DFT results

r2SCAN+D3(BJ)-ATM predicts that a P atom occupying an O lattice site ($\mathrm{P_{O}}$) (site 2 of 5) in lithium molybdenum oxide (Li$_4$MoO$_5$) (P$\bar{1}$, #2) (sublattice concentration 1/20) has a total spin moment m$_s$ of the cell of 1 μB. DFT-HSE06 predicts that the (11$\bar{2}$0) surface plane of calcium scandium boride (CaScB$_4$) (P6/mmm, #191) (4.8-Å-thick slab) has a near-Fermi-level density of states (DOS, window half-width ≈ 0.2 eV) of 0.458 states/eV per atom. PBEsol+D3(BJ) predicts that a neutral As vacancy ($\mathrm{V_{As}}$) (next to 1 Ga and 3 In) in In$_5$Ga$_2$P$_4$As$_3$ (Cm, #8) (42-atom supercell, referenced to the pure elements) (remark: doubtful: it includes the strain energy of another functional's geometry) has a formation energy of 2.54 eV. DFT-r2SCAN gives the (001) surface plane of vanadium molybdenum germanide (V$_2$MoGe$_6$) (C222, #21) (13.2-Å-thick slab) a near-Fermi-level density of states (DOS, window half-width ≈ 0.2 eV) of 0.595 states/eV per atom, a spin polarisation in the vicinity of the Fermi level of 15.63 % and a max. atomic spin moment m$_s$ of 1.928 μB. DFT-HSE06 predicts that the (11-20) surface of MgCuP (P63mc) (9.9 Å film) has an average nearest-neighbor distance of 2.397 Å, a geometric slab thickness excluding atomic radii of 9.272 Å and a smallest interatomic separation of 2.231 Å. optB88-vdW gives a P atom occupying a S lattice site ($\mathrm{P_{S}}$) in PdSeS (P3m1, #156) (sublattice concentration 1/9) a near-Fermi-level density of states (DOS, window half-width ≈ 0.4 eV) of 0.371 states/eV per atom. DFT-r2SCAN predicts that intermetallic TaCo$_5$ (Cmmm, #65) has a lattice constant a of 3.560 Å, a unit-cell edge length b of 10.99 Å, a c-axis lattice parameter of 3.575 Å, a density ρ of 11.29 g/cm^3, an average nearest-neighbor distance of 2.457 Å and a smallest interatomic separation of 2.419 Å. DFT-r2SCAN predicts that the (100) surface plane of Zr$_5$NO$_2$ (C2/c, #15) (10.1-Å-thick slab) has an electron work function of 3.16 eV. DFT-r2SCAN gives an In atom occupying an Al lattice site ($\mathrm{In_{Al}}$) (4-fold site) in intermetallic Sr$_2$Pt$_4$CuAl$_3$ (P$\bar{4}$m2, #115) (sublattice concentration 1/12) a near-Fermi-level density of states (DOS, window half-width ≈ 0.4 eV) of 0.421 states/eV per atom. DFT-PBEsol predicts that a neutral H interstitial defect ($\mathrm{H_{i}}$) in sodium strontium vanadium fluoride (NaSrVF$_6$) (P312, #149) (supercell size: 27 atoms) has a computed largest gap near E$_F$ of 4.727 eV and a computed energy separation between the highest filled and lowest empty states of 0.000 eV. DFT-PBEsol gives IrRhAl2 (Fm-3m) a cell volume per atom of 13.3 Å³/atom. As measured, Gd2O3 (C2/m) has an optical gap of 5.1 eV (roughly, at an unstated temperature, by electron energy-loss spectroscopy, on a thinned polycrystal). DSH gives a H atom occupying an O lattice site ($\mathrm{H_{O}}$) (site 3 of 5) in B-type gadolinium(III) oxide (sublattice concentration 1/18) a computed largest gap near E$_F$ of 4.624 eV, a computed energy separation between the highest filled and lowest empty states of 1.492 eV, a total spin moment m$_s$ of the cell of 85 μB and a max. atomic spin moment m$_s$ of 7.022 μB.